Calculated properties

At the r2SCAN level, Fe2CoGe [P4/mmm] shows a density of states within about 0.4 eV of the Fermi level of 0.659 states/eV per atom, a spin polarisation near the Fermi level of -44.13 % and a largest spin moment on one atom of 2.892 μB.

At the r2SCAN+rVV10 level, a (010)-oriented surface of CaSr5 [Pmmn] (18.7 Å film) shows a surface energy of 0.52 J/m².

At the r2SCAN+D4 level, a (110)-oriented surface of Ga2O7Si2 [C2/m] (9.7 Å film) shows an electron affinity of 4.39 eV.

According to AM05, a (110)-oriented surface of B4NiZr [Cmmm] (11.2 Å film) has a density of states within about 0.2 eV of the Fermi level of 0.329 states/eV per atom.

At the HSE06 level, Cd3SSe2 [P63mc] shows a lattice constant a of 4.287 Å, a lattice constant c of 20.97 Å, a density of 5.248 g/cm³, a mean distance to the nearest neighbour of 2.603 Å and a shortest distance between two atoms of 2.552 Å.

According to r2SCAN, FeIr2 [C2/m] (remark: not the ground state) has a shortest distance between two atoms of 2.643 Å.

According to LDA, a (001) film of MoCoNi2 (about 8 Å thick ({0001} on the underlying hexagonal axes)) has a work function of 5.07 eV.

According to optPBE-vdW, a neutral vacant Ni site (site 2 of 3) in CoNi7 [P-6m2] (24-atom cell, Ni-rich) (remark: doubtful: it includes the strain energy of another functional's geometry) has a formation energy of 1.11 eV.

According to r2SCAN, AlAs2GaInSb [P1] has a volume of 26.6 Å³ per atom.

At the HSE06 level, the (100) surface of Cs2VF4 [I4/mmm] (4.2 Å film) (remark: not the ground state) shows a largest spin moment on one atom of 2.394 μB.

At the PBEsol+SOC level, the (100) surface of Rh2CoSb [I4/mmm] (3.9 Å film) (remark: doubtful: it includes the strain energy of another functional's geometry) shows a surface energy of 1.86 J/m².

According to PBEsol, a (100) film of HfZrZn4 (about 8 Å thick ({11-20} on the underlying hexagonal axes), with Hg for the outermost Zn) has a density of states within about 0.2 eV of the Fermi level of 0.789 states/eV per atom.

At the r2SCAN level, Au2SbSn [R-3m] shows a volume of 23.1 Å³ per atom.

According to r2SCAN+D3(BJ), neutral Sn on the Se site in Janus SSeSn (27-atom cell, from the pure elements) (remark: doubtful: it includes the strain energy of another functional's geometry) has a formation energy of 2.16 eV.

At the r2SCAN+SOC level, a (11-20)-oriented surface of La2ScY [R3m] (7.0 Å film) shows a density of states within about 0.2 eV of the Fermi level of 1.555 states/eV per atom.

According to HSEsol, La-site Gd in IrLaSr [P3m1] (1 in 9) has a density of states within about 0.4 eV of the Fermi level of 0.392 states/eV per atom, a spin polarisation near the Fermi level of 2.15 %, a net spin moment of the cell of 7.269 μB and a largest spin moment on one atom of 7.051 μB.

At the PBEsol level, Al5Cu2Ni2Ru [Amm2] shows a volume of 12.5 Å³ per atom.

According to SevenNet-l3i5 (machine-learned potential), a neutral interstitial O atom in Au6Sr2Zn3 [R-3c] (44-atom cell, from the pure elements) has a formation energy of -1.23 eV.

At the HLE16 level, CsI2K2ORb [I4mm] shows a theoretical widest gap near the Fermi level of 2.829 eV and a theoretical gap between filled and empty levels of 2.829 eV.

At the LDA+U level, O-site Se (2-fold site) in CuO3S [C2/m] (1 in 18) shows a theoretical widest gap near the Fermi level of 2.189 eV and a theoretical gap between filled and empty levels of 0.566 eV.

According to mTASK, YMoN3 [Pmc21] has an electron effective mass of 1.66 electron masses.

According to SevenNet-l3i5 (machine-learned potential), AsO3Sr [C2/m] has a volume of 12.6 Å³ per atom.

According to LDA, a neutral vacant As site in a sheet of AsSe2 (30-atom cell, Se-rich) (remark: doubtful: it includes the strain energy of another functional's geometry) has a formation energy of 2.24 eV.

At the r2SCAN+D3(BJ) level, GeI2La2 [P-3m1] shows a lattice constant a of 4.478 Å, a lattice constant c of 10.90 Å, a density of 5.301 g/cm³, a mean distance to the nearest neighbour of 3.170 Å and a mean spacing of the layers of 10.90 Å. In the lab, it shows a = 4.45, c = 10.868 Å.